With PET-MAD-S 1.6 (machine-learned potential), we obtain for Au2I4KTl [I222, #23] (-1.2% biaxial strain in the (010) plane) an atomic volume of 38.3 Å3/atom.
Calculations on L10 CoNi (started as P4/mmm) with WC yield a calculated energy band gap of 0.00 eV.
With DFT-PBEsol, we obtain for CrTiZr [Imma, #74] a ΔHf of 0.06 eV/atom.
With PET-OMat-S (machine-learned potential), we obtain for CrHfN [P4/nmm, #129] a K0 of 231 GPa.
With TM, we obtain for Co3NbSi2 [P4/mmm, #123] (on the lattice of NbCo3Al2) a density of states within about 0.2 eV of the Fermi energy of 0.460 states/eV per atom, a spin polarization near EF of 46.00 % and a maximum local spin moment of 0.571 μ_B.
Calculations on KCdN3O6 [R3] with BEEF-vdW yield an atomic volume of 14.9 Å3/atom. When KCdN3O6 (R3) is measured, the volume is 13.80 Å³/atom (diffraction).
Calculations on Ba3CaHf2S8 [P-3m1, #164] with DFT (LDA) yield a hole eff. mass (directional harmonic avg.) of 0.887 m_0.
With DFT (LDA), we obtain for lanthanum yttrium oxide (LaYO3) [P-6m2, #187] (-1.6% biaxial strain in the (0001) plane) an atomic volume of 19.3 Å3/atom.